Simulation summary

Tl2CoSr2O6 (space group Cmce, No. 64) was studied in PBE+U, where its lattice parameter along the a axis equals 5.391 Å, its b lattice parameter equals 22.49 Å and its unit-cell parameter c equals 5.478 Å.
Within DFT-PBE, Na2Cs2Sb2O5 (space group Cm, No. 8) ((010) in-plane biaxial strain of -1%) is found to have a lattice parameter along the a axis of 10.56 Å, a b lattice parameter of 6.841 Å, a unit-cell parameter c of 7.749 Å, a density ρ of 3.774 g/cm3, a mean nearest-neighbor separation of 2.192 Å and a minimum first-shell distance around O of 1.930 Å.
sillimanite (Al2SiO5) (+1% axial strain in the [001] direction) was studied in DFT-PBEsol, where its lattice parameter along the a axis equals 7.662 Å, its b lattice parameter equals 5.783 Å, its unit-cell parameter c equals 7.593 Å, its density ρ equals 3.199 g/cm3, its mean nearest-neighbor separation equals 1.687 Å and its minimum first-shell distance around Si equals 1.590 Å. Experiment gives Al2SiO5 (sillimanite, Pnma) a = 7.488, b = 7.681 Å (single crystal, 298 K, Pbnm setting, single-crystal X-ray diffraction, on the paper's own axes). Experiment gives unstrained Al2SiO5 (sillimanite, Pnma) a density of 3.2 g/cm³.
Al3B5C (space group Amm2) (+3% biaxial strain in the (001) plane) was studied in DFT-PBE, where its lattice parameter along the a axis equals 3.608 Å, its b lattice parameter equals 3.018 Å, its unit-cell parameter c equals 15.14 Å, its density ρ equals 2.962 g/cm3, its mean nearest-neighbor separation equals 1.932 Å and its minimum first-shell distance around Al equals 2.359 Å.
Within DFT-PBE, V6MgGe6 (space group P6/mmm, No. 191) is found to have a lattice parameter along the a axis of 5.211 Å and a unit-cell parameter c of 8.552 Å.
Within DFT-r2SCAN, B5P3As2 (space group R3m) is found to have a lattice parameter along the a axis of 3.277 Å, a unit-cell parameter c of 40.15 Å, a density ρ of 3.958 g/cm3 and a mean nearest-neighbor separation of 1.977 Å.
Within DFT-PBEsol, NbTiGe2 (space group Amm2, No. 38) ((100) in-plane biaxial strain of +1.5%) is found to have a lattice parameter along the a axis of 8.300 Å, a b lattice parameter of 3.106 Å, a unit-cell parameter c of 5.108 Å, a density ρ of 7.214 g/cm3, a mean nearest-neighbor separation of 2.701 Å and a minimum first-shell distance around Ti of 2.691 Å.
Within DFT-PBEsol, CuInO (space group Cmme, No. 67) is found to have a lattice parameter along the a axis of 5.944 Å, a b lattice parameter of 8.507 Å, a density ρ of 6.321 g/cm3 and a mean nearest-neighbor separation of 1.992 Å.